Compound; Symmetry; Case; Method; Remark; Result; observed
In1 Sb1 Se3; P3m1; -; rVV10; doubtful; electron effective mass 0.27 m_e; -
F6 Re1 Sn1; R-3; in the PbReF6 lattice; vdW-DF; -; "hole mass (harmonic mean over directions) 2.837 m_e; largest spin moment on one atom 2.223 μB"; -
VI5; P-1; at 6 GPa; rev-vdW-DF2; -; "density of states within about 0.4 eV of the Fermi level 0.707 states/eV per atom; spin polarisation near the Fermi level 40.19 %; largest spin moment on one atom 0.763 μB"; -
Sc3GaAl4N8; Cm; +2% biaxial strain in the (010) plane; PBEsol; -; volume 12.1 Å³/atom; -
In4 Pd1; I41/a; -; PET-OMat-S (machine-learned potential); -; lowest optical phonon at the zone centre (negative if imaginary) 32.97 cm⁻¹; -
alpha-AgGaO2; R-3m; +2.25% biaxial strain in the (0001) plane; HSE06; -; volume 12.5 Å³/atom; unstrained AgGaO2 (Pna21): volume = 13.59 Å³/atom (293 K, diffraction)
Cu1 La1 Mn1 P2; F222; -; MACE-MPA-0 (machine-learned potential); -; formation energy -0.83 eV/atom; -
Hf2Ir2Zn; P4/mbm; -; MS0; -; density of states within about 0.2 eV of the Fermi level 0.650 states/eV per atom; -
Al3 Rh1; P63/mmc; -; PBEsol; without LO-TO splitting; highest zone-center phonon 384 cm-1; -
Au1 Ca1 La1 S1 Se2; Cmcm; -; PBEsol; -; electron effective mass 0.21 m_e; -
Ag1 Sc1 Sr1 Te3; Cmcm; -; PBEsol; -; "lattice constant a 4.273 Å; lattice constant b 14.28 Å; lattice constant c 10.94 Å; density 6.202 g/cm³; mean distance to the nearest neighbour 2.863 Å"; -
Cd2 S2 Se1 Te1 Zn2; Ama2; -; GAM; -; "hole mass (harmonic mean over directions) 0.216 m_e; median energy of the optical transitions 4.697 eV; energy relative to the C2 order 16.54 meV/atom"; -
As1 In7 Sb6; I-4m2; -; PET-OMAD-S (machine-learned potential); -; bulk modulus 45 GPa; -
Bi1 Li2 P1 S2 Se2; Pm; -; r2SCAN; doubtful: it includes the strain energy of another functional's geometry; formation energy -0.68 eV/atom; -
Ag1 Ba2 Co1 N2; Pmmm; -; r2SCAN; -; "density of states within about 0.4 eV of the Fermi level 0.415 states/eV per atom; largest spin moment on one atom 1.453 μB"; -
TaMoN2; Pmm2; Pmm2 order with 50% unlike pairs; HSE06; doubtful: it includes the strain energy of another functional's geometry; energy relative to the Pmm2 order with 17% unlike pairs -17.64 meV/atom; -
SrMoO4; I41/a; at 16 GPa; DD-RSH-CAM; -; calculated smallest direct gap 6.759 eV; -
Cu2 Ga4 V1 Zr1; P4mm; under uniaxial strain of +1.5% in the [100] direction; PBEsol; -; "density of states within about 0.2 eV of the Fermi level 0.537 states/eV per atom; energy relative to the unstrained cell 1.570 meV/atom; uniaxial stress, positive in tension 2.248 GPa"; -
Co1 Fe3 Ta1 Zr1; R3m; -; PBEsol; -; formation energy -0.27 eV/atom; -
Al6 Co1 Cu3; P3m1; -; r2SCAN; -; bulk modulus 127 GPa; -
Ag1 Al4 Ni1 Rh2; Amm2; P = 10 GPa; r²SCAN+SOC; -; density of states within about 0.2 eV of the Fermi level 0.380 states/eV per atom; -
Hg2 S3 Zn1; P-3m1; -; r2SCAN; -; "density 8.026 g/cm³; mean distance to the nearest neighbour 2.651 Å; lattice constant a 3.782 Å; lattice constant c 9.398 Å; mean distance from the S site to its 6 nearest neighbours 2.690 Å"; -
Bi2 I1 La1 O4; P4/mmm; -; r²SCAN0; -; calculated band gap 2.90 eV; -
Ag2 Ga1 Sb1 Se4; Ama2; -; r2SCAN; -; volume 27.8 Å³/atom; -